First-principles data

Compound	Symmetry	System	Theory	Result	measured
γ-MoC	P-6m2	-	PBE	volume 10.4 Å³ per atom	-
wurtzite ZnO	P63mc	-0.8% biaxial strain in the (0001) plane	Tersoff (force field)	volume 11.7 Å³ per atom	unstrained ZnO (P63mc): volume 11.90 Å³/atom (293 K, diffraction)
InAl₂PAs₂	P3m1, #156	-	PET-OMat-S (machine-learned potential)	mean lattice thermal conductivity at 300 K 16.09 W/(m K); lattice thermal conductivity across the c axis at 300 K 19.09 W/(m K); lattice thermal conductivity along the c axis at 300 K 10.11 W/(m K); mean lattice thermal conductivity at 300 K with a single isotope of each element 16.10 W/(m K)	-
boron nitride	F4̄3m, #216	-	r2SCAN+D3(BJ)	volume 5.8 Å³ per atom	volume 5.91 Å³/atom (diffraction)
L12 scandium trialuminide	Pm3̄m, #221	at 10 gigapascals	LDA	lowest optical phonon at the zone centre (negative if imaginary) 281.0 cm⁻¹	-
AuAgIn	F4̄3m, #216	-	PBEsol	bulk modulus 89 GPa	-
RbLaSe2	R-3m	-	PBEsol	theoretical smallest direct gap 2.459 eV	-
bcc elemental sodium	-	[110]–[001] shear strain: +1.12%	PBE	density of states within about 0.2 eV of the Fermi level 0.457 states/eV per atom; mean Fermi velocity 10.73 10⁵ m/s; Drude plasma energy (mean over directions) 6.049 eV; resistivity times mean free path, ρλ (mean over directions) 13.93 10⁻¹⁶ Ω m²; energy relative to the unstrained cell 0.043 meV/atom; shear stress 0.052 GPa	unstrained Na (Im-3m): plasma energy 5.91 eV (from optical plasma edge, core polarisation neglected)
β-cristobalite silicon(IV) oxide	I4̄2d, #122	under uniaxial strain of +2% in the [001] direction, other dimensions fixed	non-SCC DFTB (tight binding)	energy relative to the unstrained cell 1.886 meV/atom; uniaxial stress, positive in tension 2.168 GPa	-
HfSiC₂	P4̄m2, #115	biaxial ε∥ = +1.5%, (001) plane	LAK	volume 13.5 Å³ per atom	-
AlBN2	R3m	-2% biaxial strain in the (11-20) plane	PBEsol	lattice constant a 2.814 Å; lattice constant c 13.74 Å; density 3.421 g/cm³; mean distance to the nearest neighbour 1.613 Å; shortest distance from Al to its first shell of neighbours 1.788 Å; longest distance from Al to its first shell of neighbours 1.849 Å	-
NiCuAl	P3m1, #156	-	r2SCAN	lowest optical phonon at the zone centre (negative if imaginary) 109.3 cm⁻¹; resistivity from phonons at 300 K (in the basal plane) 8.874 μΩ cm; resistivity from phonons at 300 K (along c) 6.218 μΩ cm; electron-phonon coupling constant λ 0.227; electrons' mean free path at 300 K 11.92 nm	-